DFT results

Within TPSS, SrIrSi in P4/nmm, no. 129 is found to have an energy of formation of -0.73 eV per atom. Within r2SCAN, AcCuSeO₆ in P312, no. 149 (remark: doubtful: two programs disagree under PBEsol) is found to have an energy of formation of -1.58 eV per atom. CdHg4SeTe4 in R3m was studied in LDA, where its energy of formation equals -0.18 eV per atom. YAl₃O₆ in R3̄, no. 148 was studied in MACE-MPA-0 (machine-learned potential), where its energy of formation equals -3.14 eV per atom. Within PBEsol, OsIr₇ in Fm3̄m, no. 225 is found to have an energy of formation of 0.01 eV per atom. Within r2SCAN, stannite copper zinc silicon sulfide is found to have an energy of formation of -0.69 eV per atom. Within MS-PBEl, EuZnSi in P6₃/mmc, no. 194 is found to have an energy of formation of -0.49 eV per atom. AsSO₃F in P2₁/m, no. 11 was studied in HSE06, where its energy of formation equals -1.27 eV per atom. Within HSE06, V2Al3Zn3 in C222 (remark: doubtful) is found to have an energy of formation of -0.19 eV per atom. Within r2SCAN, LaTeO in I4/mmm, no. 139 is found to have an energy of formation of -2.72 eV per atom. KTl₂InBr₄ in P2/m, no. 10 was studied in PET-MAD-S 1.6 (machine-learned potential), where its energy of formation equals -1.26 eV per atom. A15 V₃Sb in Pm3̄n, no. 223 was studied in HSE06, where its energy of formation equals -0.36 eV per atom. Within vdW-DF, Ti2CN4 in P-3m1 is found to have an energy of formation of -1.08 eV per atom. Within SevenNet-l3i5 (machine-learned potential), InAl₄Sb₅ in I4̄, no. 82 is found to have an energy of formation of -0.16 eV per atom. Within PBEsol, SrCa₂LaRh in P4/mmm, no. 123 is found to have an energy of formation of -0.24 eV per atom. Within PET-OMat-S (machine-learned potential), In₄GaAs₂Sb₃ in R3m, no. 160 is found to have an energy of formation of -0.15 eV per atom. Ga₂Al₂PBi₃ in R3m, no. 160 was studied in r2SCAN, where its energy of formation equals -0.05 eV per atom. Within optB86b-vdW, In₃GaP₃As in R3m, no. 160 (remark: doubtful: it includes the strain energy of another functional's geometry) is found to have an energy of formation of -0.21 eV per atom. Within HSE06, PdNi in Pm-3m is found to have an energy of formation of -0.06 eV per atom. Within SevenNet-0 (machine-learned potential), In₃AsO₄ in P6₃, no. 173 is found to have an energy of formation of -1.10 eV per atom. WVRu₆ in P6̄m2, no. 187 was studied in HSE06, where its energy of formation equals -0.10 eV per atom. Ni2In3 in P-3m1 was studied in r2SCAN, where its energy of formation equals -0.22 eV per atom. Measurements on it find a formation enthalpy of -103.6 kJ/mol (298.15 K, experimental value quoted from Schmid). Within HSE06, BaPtGaSn₂ in Imm2, no. 44 is found to have an energy of formation of -0.74 eV per atom. Within RPA@r2SCAN, AlB2-type zirconium diboride in P6/mmm, no. 191 is found to have an energy of formation of -1.06 eV per atom. In experiments on it, the formation enthalpy is -78 kcal/mol (C32, 298 K). Within RPA@r2SCAN, TaPt2 in Cmcm is found to have an energy of formation of -0.81 eV per atom. V₂Al₃ in C2/m, no. 12 was studied in PBEsol, where its energy of formation equals -0.23 eV per atom. Within SCAN+rVV10, KNaF₂ in R3̄m, no. 166 is found to have an energy of formation of -2.63 eV per atom. Ba₂ScO₄ in I4/mmm, no. 139 was studied in AM05, where its energy of formation equals -2.98 eV per atom. Within WC, BaLaCuO₄ in I4mm, no. 107 is found to have an energy of formation of -2.45 eV per atom. La3Tl3S3Te2Se in Cm was studied in r2SCAN, where its energy of formation equals -1.61 eV per atom. Within MACE-MPA-0 (machine-learned potential), NaIn₂I₃ in Immm, no. 71 is found to have an energy of formation of -0.86 eV per atom. SrLaZnNbO₆ in P1, no. 1 was studied in SevenNet-0 (machine-learned potential), where its energy of formation equals -2.74 eV per atom.